Simulation summary

Task: estimate the DFT (r2SCAN) result for SiGe₇ [No. 25] (+2.25% [100]/[010] shear strain).
Answer: computed smallest direct gap 0.652 eV

Task: estimate the r²SCAN+rVV10 result for FeNi₃ [No. 59].
Answer: electronic density of states near the Fermi level (within about 0.2 eV) 0.698 states/eV per atom, spin polarization near E_F -61.11 % and largest local spin magnetic moment μ_spin 3.147 μ_B
Experiment gives FeNi3 (Pm-3m) an ordered moment of 2.97 μB (for Fe, neutron diffraction).

Task: estimate the PBE+U result for CuCrF5 [Pnma].
Answer: mean atomic volume 14 Å3/atom

Q: What does DFT (PBEsol) give for BiRuO3 [Pm-3m]?
A: The mean atomic volume is 12 Å3/atom.

Q: What does r²SCAN+rVV10 give for boron nitride [No. 42] (under biaxial strain of +1.5% in the (010) plane)?
A: The mean atomic volume is 9 Å3/atom.
Measurements on unstrained BN (F-43m) find a volume of 5.91 Å³/atom (diffraction).

Q: What does PW91 give for B2 YRh [Pm-3m] (at 4 GPa)?
A: The mean atomic volume is 20 Å3/atom.
As measured, YRh (Pm-3m) at ambient pressure has a volume of 19.77 Å³/atom (diffraction).

Task: estimate the rev-vdW-DF2 result for MnCuSb [No. 119] (under biaxial strain of +2% in the (100) plane, other dimensions fixed) (remark: doubtful: the average over energy may be far from the value at the Fermi level itself, and can even change the other way).
Answer: electronic density of states near the Fermi level (within about 0.4 eV) 0.416 states/eV per atom

Q: What does DFT (PBEsol) give for Hg4SeTe3 [R3m] (-1.5% biaxial strain in the (0001) plane)?
A: The mean atomic volume is 33 Å3/atom.

Task: estimate the DFT (PBEsol) result for H₂CdSiO₄ [No. 6].
Answer: hole eff. mass (directional harmonic avg.) 1.264 m_0

Q: What does DFT (PBEsol) give for VTiHf₂O₈ [No. 8] (remark: doubtful)?
A: The effective mass of electrons is 5.86 m_0.

Q: What does PBE+D3(BJ) give for Hf₂SSe₃ [No. 156] (under biaxial strain of -1.5% in the (0001) plane)?
A: The lowest optical-branch frequency at the BZ center (negative for an imaginary mode) is 24.27 cm⁻¹.

Task: estimate the rSCAN result for SnSi₃ [No. 42].
Answer: computed band-gap energy 0.3 eV